* BaB₂PbO₆ (space group R3̄): vdW-DF2 mean atomic volume 15 Å^3/atom
* CrRu₂Ir₆ (space group C2/m), (001)-plane biaxial strain: +0.8%: r2SCAN longest Ru bond length in the first coordination shell 2.729 Å, ε_zz (z normal to the (001) plane) -0.463 %
* C₄H₄AlI₃N₂ (space group P1̄): r2SCAN+rVV10 (remark: doubtful) average electron effective mass 4.54 m0
* TiWO₅ (space group Pmc2₁), uniaxial ε_[100] = +1.5%, ε_⊥ = 0: PBEsol ⟨d_NN⟩ 1.792 Å, minimum first-shell distance around O 1.722 Å, longest O bond length in the first coordination shell 1.886 Å
* CTe2 (space group P42/mnm): G0W0+BSE ground-state direct-exciton binding energy 0.896 eV
* double perovskite LiLa₂NbO₆, (001)-plane biaxial strain: +2.4%: PBEsol mean atomic volume 13 Å^3/atom
* HfNi₄S₄ (space group I4̄2m): PBEsol min. optical phonon freq. at Γ (imag. as negative) 78.48 cm⁻¹
* Nb₅Ni (space group P4/mmm): HSE06 (remark: doubtful: it includes the strain energy of another functional's geometry) ΔE_f 0.0 eV/atom
* Pr₂Fe₂O₃Se₂ (space group I4/mmm), (001)-plane biaxial strain: -3%: r2SCAN density of states N(E) averaged over approximately E_F ± 0.2 eV 0.440 states/eV per atom, spin polarization near the Fermi level -3.49 %, maximum atom-resolved spin moment 3.499 μ_B, strain energy 20.67 meV per atom, ⟨σ_∥⟩ (tension positive) -6.782 GPa
* Zn₃Hg₂S₄Te (space group Imm2), (001)-plane biaxial strain: -0.8%: Stillinger-Weber (force field) mean atomic volume 23 Å^3/atom
* CH₇P₇O₄ (space group Pc), 3 GPa: HSEsol calculated minimum direct band gap 1.966 eV
* Sn₆AlGa₂N₃ (space group C2/m): HISS+SOC density of states N(E) averaged over approximately E_F ± 0.4 eV 0.276 states/eV per atom
* Ba₂AgHg₄Sb₃ (space group P4̄m2): r2SCAN D_calc 8.534 g/cm^3, ⟨d_NN⟩ 3.044 Å, a-axis lattice constant 5.379 Å, unit-cell parameter c 10.43 Å, mean radius of the first coordination shell around the mercury site 2.932 Å
* TaW₈ (space group I4/mmm): GFN1-xTB (tight binding) mean atomic volume 17 Å^3/atom
* Sn₂Ta₂O₇ (space group C2/m): PBEsol mean atomic volume 14 Å^3/atom [measured: Sn2Ta2O7 (Fd-3m): volume 13.08 Å³/atom (diffraction)]
* In₂Ga₂STe₅ (space group Cm): PBEsol mean atomic volume 31 Å^3/atom
* V₂Co₃Ni₃ (space group Pmmm): r2SCAN (remark: doubtful) magnetic moment per atom 0.1 Bohr magnetons per atom
* Sr₂Pt₆Si (space group C2/m), uniaxial [100] strain of +3%: HSE06 calculated band gap E_g 0.0 eV
* Ag₂VPO₆ (space group C2/m), (100)-plane biaxial strain: +2%: HSE06 calculated band gap E_g 3.4 eV
* LaIrSbO₆ (space group P312), (0001)-plane biaxial strain: -1.5%: r2SCAN density of states N(E) averaged over approximately E_F ± 0.2 eV 0.495 states/eV per atom, spin polarization near the Fermi level -98.99 %, maximum atom-resolved spin moment 0.650 μ_B, strain energy 5.542 meV per atom, ⟨σ_∥⟩ (tension positive) -3.948 GPa
* NiRhPdGa (space group F4̄3m), (001)-plane biaxial strain: +1%: PET-OMat-S (machine-learned potential) strain energy 0.543 meV per atom, ⟨σ_∥⟩ (tension positive) 0.715 GPa
* Nb6MoPd (space group Cmmm), at 12 GPa: rVV10 density of states N(E) averaged over approximately E_F ± 0.2 eV 0.777 states/eV per atom
* Ag₂InSbSe₄ (space group Cccm): r2SCAN ΔE_f -0.3 eV/atom
* 2H delafossite copper aluminum oxide, uniaxial ε_[112̄0] = +2.4%, ε_⊥ = 0: vdW-DF-C09 average electron effective mass 0.65 m0
* AlTi (space group C2/m): PBEsol mean atomic volume 18 Å^3/atom
* Li₂SrAsP (space group I4mm): PET-MAD-S 1.6 (machine-learned potential) min. optical phonon freq. at Γ (imag. as negative) 116.6 cm⁻¹
* Hf₃C₂Sb (space group P6₃/mmc), (0001)-plane biaxial strain: -1.5%: PBEsol density of states N(E) averaged over approximately E_F ± 0.4 eV 0.311 states/eV per atom, strain energy 7.871 meV per atom, ⟨σ_∥⟩ (tension positive) -5.477 GPa
* VSn₃S₇Se (space group P3m1), (0001)-plane biaxial strain: -3%: MVS magnetic moment per atom 0.1 Bohr magnetons per atom
* Ba2SrRu3O9 (space group R-3m): CHGNet 0.3.0 (machine-learned potential) mean atomic volume 14 Å^3/atom
* Cs2ScAlF4Cl4 (space group I4/mmm): HSE06 mean atomic volume 23 Å^3/atom
* RbScSSe (space group R3m): SCAN+rVV10 average electron effective mass 0.65 m0
* BAl₃P₃As (space group P3m1): r2SCAN elastic stiffness constant C13 45.06 GPa, elastic stiffness constant C33 234.2 GPa, elastic stiffness constant C44 43.44 GPa, ν (Hill average) 0.264, empirically estimated Vickers hardness 7.898 GPa, v_L (polycrystal) 7.561 km/s